Computed values

r²SCAN+D4 predicts that monoclinic ordered HfSe₁.₅S₁.₅ (Pm, #6) has a formation energy of -1.25 eV per atom.
r2SCAN gives rhombohedral Fe₈Al₂Si (R-3m, #166) a formation energy of -0.20 eV per atom.
PBEsol predicts that orthorhombic TiRhAs (Pnma, #62) has a formation energy of -0.94 eV per atom.
r²SCANh predicts that cubic antiperovskite Ca₃BiN has a formation energy of -1.23 eV per atom.
r2SCAN predicts that monoclinic Sc₈As₄Se₃ (C2/m, #12) has a formation energy of -1.58 eV per atom.
r2SCAN predicts that Cd2SnSiAs4 (I-4) has a formation energy of -0.20 eV per atom.
r2SCAN gives monoclinic HgCd₂S₃ (Cc, #9) a formation energy of -0.60 eV per atom.
r2SCAN predicts that orthorhombic Ca₃CdO₄ (Cmmm, #65) has a formation energy of -2.74 eV per atom.
r2SCAN predicts that orthorhombic TaRuSi (Ima2, #46) has a formation energy of -0.68 eV per atom.
r2SCAN gives tetragonal Sc₄GeTe₃ (I4/mmm, #139) a formation energy of -1.23 eV per atom.
r²SCAN+rVV10 predicts that 2H-LiNbS₂ has a formation energy of -1.52 eV per atom.
r²SCAN+rVV10 gives orthorhombic Ba₂MnS₃ (Pnma, #62) a formation energy of -2.05 eV per atom.
When LiAl (Fd-3m) is measured, the formation enthalpy is -48.1 kJ/mol (298 K). r2SCAN predicts that cubic lithium aluminide (Pm-3m, #221) has a formation energy of -0.09 eV per atom.
r2SCAN gives rhombohedral Ti₅Al₂CN₂ (R-3m, #166) a formation energy of -1.22 eV per atom.
HSE06 gives tetragonal CsCuCdS₂ (I-4m2, #119) a formation energy of -0.81 eV per atom.
In the lab, Mg2Si (Fm-3m) shows a formation enthalpy of -67 kJ/mol. r2SCAN predicts that antifluorite magnesium silicide has a formation energy of -0.20 eV per atom.
r2SCAN predicts that rhombohedral Pd₃Te₂ (R32, #155) has a formation energy of -0.40 eV per atom.
r2SCAN predicts that tetragonal Nd₄InTe₃ (I4/mmm, #139) has a formation energy of -1.46 eV per atom.
r2SCAN gives chalcopyrite CuBSe₂ a formation energy of -0.19 eV per atom.
r2SCAN gives monoclinic LuCd₄O(BO₃)₃ (Cm, #8) a formation energy of -2.24 eV per atom.
r²SCAN+rVV10 predicts that orthorhombic SrSCl (Cmce, #64) has a formation energy of -2.22 eV per atom.
r2SCAN gives tetragonal Hf₈N₅ (P-4m2, #115) a formation energy of -1.48 eV per atom.
r²SCAN+rVV10 gives hexagonal InAlS₃ (P6₁, #169) a formation energy of -1.01 eV per atom.
optB86b-vdW gives rhombohedral PdBr (R-3m, #166) a formation energy of -0.20 eV per atom.